Calculated properties

Within PET-OMat-S (machine-learned potential), Li8TaO6 in R-3 is found to have a Hill shear modulus of 52.97 GPa, an aggregate Young's modulus Y (VRH) of 135.3 GPa, a C11 of 175.7 GPa, a C12 of 76.44 GPa, a C13 of 62.19 GPa and a C33 of 161.7 GPa.

Fe2Co4InAl in R-3m (+3.6% biaxial strain in the (0001) plane) was studied in r²SCAN+rVV10, where its magnetic moment per atom equals 1.33 μ_B/atom.

Within vdW-DF-cx, Sr2CoMoO6 in Fm-3m (external pressure of 2 GPa) is found to have an electronic DOS in a window of about ±0.2 eV centered on the Fermi energy of 0.193 states/eV per atom, a spin polarization near EF of 89.74 % and a largest on-site spin moment of 0.964 μ_B.

monoclinic tungsten diphosphide (ε_[100] = -2.25%, uniaxial) was studied in PBEsol, where its electronic DOS in a window of about ±0.2 eV centered on the Fermi energy equals 0.259 states/eV per atom, its E_strain equals 9.731 meV per atom and its stress along the uniaxial loading direction (positive for tension) equals -9.652 GPa.

Within HSE06@PBE, BaAl2HfO6 in R32 is found to have a calculated lowest direct band-gap energy E_dir of 4.985 eV.

Within revPBE, W4Hf3Si5 in Cm is found to have an electronic DOS in a window of about ±0.4 eV centered on the Fermi energy of 0.499 states/eV per atom.

HfSiTe in P4/nmm was studied in PET-MAD-S 1.6 (machine-learned potential), where its V/N equals 22.6 Å3/atom. Experiment gives it a volume of 21.84 Å³/atom (diffraction).

LiAlNCl in R3m was studied in PBE+D3(BJ), where its V/N equals 11.9 Å3/atom.

lanthanum scandate in I4/mcm (external pressure of 7.5 GPa) was studied in PBEsol, where its relative volume variation equals -4.042 %.

Hg5S4Te in I-4m2 was studied in PET-MAD-S 1.6 (machine-learned potential), where its C44 equals 19.19 GPa, its Voigt-Reuss-Hill Poisson ratio ν_VRH equals 0.381, its longitudinal wave velocity of the polycrystalline aggregate equals 3.007 km s⁻¹, its S-wave velocity of the polycrystalline material equals 1.319 km s⁻¹ and its θD from the mean sound velocity equals 146.3 K.

Within LDA, InSbTe3 in R3m is found to have a V/N of 30.4 Å3/atom.

olivine lithium iron arsenate was studied in MACE-MPA-0 (machine-learned potential), where its bulk elastic modulus equals 83 GPa.